First-principles data

BaS3 (barium sulfide) in P-42_1m by HSEsol → calculated E_gap 2.4 eV; vs experiment: BaS3 (P-421m): band gap = 2.51 eV (nanostructure, diffuse reflectance)
CuAu-type NiPt by OFR2 → calculated E_gap 0.0 eV; vs experiment: Pt0.5Ni0.5 (alloy, disordered fcc, Fm-3m): band gap = 0 eV (a metal, no gap)